Computed values

Q: What does r²SCAN give for La6CoPtAu2 [P21/c, #14]?
A: The principal component of the electric field gradient at the platinum site is 9.36 ×10²¹ V/m² and the EFG asymmetry (Pt) is 0.86.

Q: What does G₀W₀@r²SCAN, plus r²SCAN's shift by spin-orbit coupling give for cubic Cu3N (on the r2SCAN structure)?
A: The calculated Eg (direct) is 1.40 eV.
Measurements on Cu3N (cubic anti-ReO3, Pm-3m) find a smallest direct gap of 1.68 eV (film, 300 K, FTIR transmission and reflection).

Task: estimate the r²SCAN result for V5CrMn4 [P4/mmm, #123] (remark: may be wrong, to judge by measurements).
Answer: stiffness constant D in the magnon dispersion E = Dq² 14300 meV Å² and exchange stiffness constant Aex 54 pJ/m

Q: What does r²SCAN give for Cs2Rb3IrO6 [C2/m, #12]?
A: The principal component of the electric field gradient at the iridium site is -16.0 ×10²¹ V/m² and the EFG asymmetry (Ir) is 0.22.

Task: estimate the r²SCAN with HSE06 band edges result for N on O's site in RbLaW2O8 [C2/m] (site 4i at 0.49 0 0.65, in the growth that favours it most).
Answer: charge-state +2 formation energy (EF at the VB maximum) -0.29 eV

Q: What does r²SCAN give for a neutral Ge vacancy in orthorhombic Cu2GeSe3 [Imm2] (Ge-rich) (remark: ends as Cu on Ge's site beside a vacancy of Cu)?
A: The formation energy is 0.8 eV.

Q: What does HSE give for a manganese atom occupying a copper lattice site (Mn_Cu) in NaCuTiS3 [Pnma, #62] (remark: further charges may be stable)?
A: The ε(+/0) − Ev is 0.58 eV and the Ec − ε(+/0) is 0.38 eV.

Task: estimate the r²SCAN with HSE06 band edges result for Al on Ti's site in rhombohedral BaTiO3 [R3m] (in the growth that favours it most).
Answer: formation energy with the Fermi level at midgap 0.54 eV